First-principles data

DFT-r2SCAN run on ThOs2P2 [Pnma] finished: volume per atom = 16.6 Å³ per atom
r2SCAN+U run on CaCoTi2O6 [R3] finished: crystal density = 4.32 g cm⁻³, E_hull (compound itself excluded from the hull) = 26 meV atom⁻¹
r2SCAN+rVV10 run on CdTiSnSe4Br2 [P3m1] finished: heat of formation = -0.89 eV atom⁻¹
DFT-r2SCAN run on Tm2RuIr3 [P6_3/mmc] finished: resistivity ρ at 300 K = 43.6 μΩ cm
DFT-r2SCAN run on CaGaO(BO3) [Ccc2] finished: volume per atom = 13.4 Å³ per atom [measured: volume = 13.38 Å³/atom (diffraction)]
Boltzmann equation in r2SCAN, with Ca's mass set to 173 run on Ba6SrCa2Al6O18 [R-3m], temperature: 600, mass of: Ca, mass: 173.0 finished: wave-like tunneling fraction of the lattice thermal conductivity at 600 K from the Boltzmann transport equation in r2SCAN with the mass of one element altered = 54.00 %, four-phonon scattering fraction for heat-carrying modes at 600 K from the Boltzmann transport equation with r2SCAN and an altered atomic mass for one element = 22.0 %, Λ_50 at 600 K (phonon BTE, r2SCAN, mass of one element changed) = 6.6 nm, κ_ph,a (600 K, r2SCAN BTE, modified mass for one atomic species) = 1.14 W/(m·K), phonon thermal conductivity along the b axis at T = 600 K from r²SCAN Boltzmann transport calculations with the mass of one atomic species modified = 1.14 W/(m·K), κ_L along c at 600 K (r2SCAN BTE, mass of one atomic species changed) = 0.95 W/(m·K)
DFT-HSE06 run on SrZnI4 [Pnma] finished: calculated smallest direct gap = 4.01 eV, calculated fundamental gap including spin–orbit effects = 3.74 eV
DFT-r2SCAN run on Pt8Si3B(1 1 1) surface [Cm] finished: γ_surf = 1.54 J/m^2